- ferberite (iron(II) tungstate) (P2/c, No. 13), antiferromagnetic order between adjacent (001) planes: LAK (remark: doubtful) density of states within about 0.4 eV of the Fermi energy 0.512 states/eV per atom
- TaNbMo2S8 (Imm2), +2% biaxial strain in the (010) plane: rev-vdW-DF2 (remark: doubtful) density of states within about 0.4 eV of the Fermi energy 0.351 states/eV per atom
- monoclinic HfTaC2 (P2/m, No. 10), P4/mmm configuration: SCAN density of states within about 0.4 eV of the Fermi energy 0.248 states/eV per atom
- trigonal SiNb2N3 (P-3m1, No. 164), ε_biax = -3.6% in the (0001) plane: DFT (PBEsol) density of states within about 0.4 eV of the Fermi energy 0.289 states/eV per atom
- hexagonal YFe2 (P63/mmc, No. 194), ferromagnetic: DFT (PBEsol) density of states within about 0.4 eV of the Fermi energy 1.067 states/eV per atom, spin polarization around the Fermi energy -14.49 %, maximum local spin moment 1.690 μB; vs expt.: YFe2 (MgCu2 type, Fd-3m): ordered moment 1.77 μB (for Fe)
- trigonal SnSi3 (P3m1, No. 156), at p = 1.5 GPa: WC density of states within about 0.4 eV of the Fermi energy 0.164 states/eV per atom
- orthorhombic Mn2CoNi (Pmmm, No. 47), ε_biax = +1.5% in the (100) plane: DFT (PBEsol) density of states within about 0.4 eV of the Fermi energy 1.310 states/eV per atom, spin polarization around the Fermi energy -16.44 %, maximum local spin moment 2.660 μB
- monoclinic Nb3VO8 (C2/m, No. 12): DFT (PBEsol) density of states within about 0.4 eV of the Fermi energy 0.475 states/eV per atom, spin polarization around the Fermi energy 26.86 %, maximum local spin moment 1.792 μB
- trigonal Cu2OSe (P3m1, No. 156): DFT (PBE) density of states within about 0.4 eV of the Fermi energy 0.519 states/eV per atom
- rhombohedral Mn3PtN (R-3m, No. 166), ε_biax = +2% in the (10-10) plane: DFT (PBEsol) density of states within about 0.4 eV of the Fermi energy 1.121 states/eV per atom, maximum local spin moment 2.372 μB, mean in-plane stress σ_∥ (positive = tensile) 4.758 GPa
- hexagonal HfMo2N3 (P63/mmc, No. 194), ε_biax = +2% in the (11-20) plane: DFT (PBEsol) density of states within about 0.4 eV of the Fermi energy 0.345 states/eV per atom, strain-induced change in total energy 17.43 meV/atom, mean in-plane stress σ_∥ (positive = tensile) 13.57 GPa
- hexagonal TaNbC2 (P-6, No. 174), ε_biax = -2.4% in the (0001) plane: DFT (PBEsol) (remark: doubtful: the cell may not be fully relaxed) density of states within about 0.4 eV of the Fermi energy 0.485 states/eV per atom, strain-induced change in total energy 17.81 meV/atom, mean in-plane stress σ_∥ (positive = tensile) -9.900 GPa
- InTl4AlSb6 (Cm): DFT (PBEsol) density of states within about 0.4 eV of the Fermi energy 0.132 states/eV per atom
- AlGaNSb (Pc): SCAN density of states within about 0.4 eV of the Fermi energy 0.114 states/eV per atom
- hexagonal Mg2Ni (P6222, No. 180), +2.4% equibiaxial strain in (10-10), other strain components zero: DFT (PBEsol) density of states within about 0.4 eV of the Fermi energy 0.535 states/eV per atom, strain-induced change in total energy 9.535 meV/atom, mean in-plane stress σ_∥ (positive = tensile) 3.560 GPa
- orthorhombic Ru11Rh (Amm2, No. 38), +2.4% equibiaxial strain in (010), other strain components zero: r2SCAN meta-GGA density of states within about 0.4 eV of the Fermi energy 0.877 states/eV per atom, mean in-plane stress σ_∥ (positive = tensile) 17.15 GPa
- L12 NiPt3 (Pm-3m), -3.6% biaxial strain in the (110) plane, other dimensions held: DFT (PBE) density of states within about 0.4 eV of the Fermi energy 1.354 states/eV per atom, maximum local spin moment 0.793 μB
- triclinic Ta2W2Se7Te (P1, No. 1), +0.8% strain applied along the [001] axis: rev-vdW-DF2 (remark: doubtful: the cells may differ in a second way, such as a distortion that only some of them made, so their differences needn't come from the stated change) density of states within about 0.4 eV of the Fermi energy 0.474 states/eV per atom
- trigonal SnReS2Se2 (P3m1, No. 156): DFT-LDA density of states within about 0.4 eV of the Fermi energy 0.458 states/eV per atom
- hexagonal Y166 (P6/mmm, No. 191), +2.4% strain applied along the [0001] axis: DFT (PBEsol) density of states within about 0.4 eV of the Fermi energy 0.609 states/eV per atom, spin polarization around the Fermi energy -16.61 %, maximum local spin moment 2.353 μB; vs expt.: unstrained YMn6Sn6 (P6/mmm): ordered moment 1.95 μB (single crystal, for Mn, 1.5 K, single-crystal neutron diffraction)
- trigonal HfTi4Se10 (P-3m1, No. 164): optB88-vdW density of states within about 0.4 eV of the Fermi energy 0.271 states/eV per atom
- Ta5MoC6 (C2/m), at 20 GPa: DFT (PBE) density of states within about 0.4 eV of the Fermi energy 0.325 states/eV per atom
- hexagonal TiMo2C3 (P-6m2, No. 187), ε_biax = +3% in the (0001) plane: DFT (PBE) density of states within about 0.4 eV of the Fermi energy 0.461 states/eV per atom, strain-induced change in total energy 33.93 meV/atom, mean in-plane stress σ_∥ (positive = tensile) 17.03 GPa
- La3Ir2 (R-3): DFT (PBEsol) density of states within about 0.4 eV of the Fermi energy 0.794 states/eV per atom
- Na2Mn2PAs (P4mm), spins alternating (001) planes: AM05 density of states within about 0.4 eV of the Fermi energy 0.569 states/eV per atom, maximum local spin moment 1.548 μB
- orthorhombic Co2Ni3Si10 (Immm, No. 71), ε_biax = +1% in the (001) plane: r2SCAN meta-GGA density of states within about 0.4 eV of the Fermi energy 0.155 states/eV per atom
- monoclinic NbGeO4 (P2/c, No. 13): DFT (PBE) density of states within about 0.4 eV of the Fermi energy 0.275 states/eV per atom
- ThCr2Si2-type BaCo2As2, ferromagnetic: DFT (PBEsol) density of states within about 0.4 eV of the Fermi energy 0.798 states/eV per atom, spin polarization around the Fermi energy 16.31 %, maximum local spin moment 0.484 μB
- trigonal W3ReS6Se2 (P3m1, No. 156): DFT-LDA density of states within about 0.4 eV of the Fermi energy 0.221 states/eV per atom
- tetragonal Pb3ZrNb2O9 (P4mm, No. 99), under uniaxial strain of +1.6% in the [001] direction, other dimensions fixed: r2SCAN meta-GGA density of states within about 0.4 eV of the Fermi energy 0.288 states/eV per atom, strain-induced change in total energy 2.794 meV/atom, uniaxial stress (+ tensile, − compressive) 3.843 GPa
- hexagonal WNb3S8 (P-6m2, No. 187), ε_biax = -1% in the (0001) plane: DFT-LDA (remark: doubtful) density of states within about 0.4 eV of the Fermi energy 0.515 states/eV per atom
- NbTiN2 (P-6), on the lattice of NbRuN2: DFT (PBE) density of states within about 0.4 eV of the Fermi energy 0.412 states/eV per atom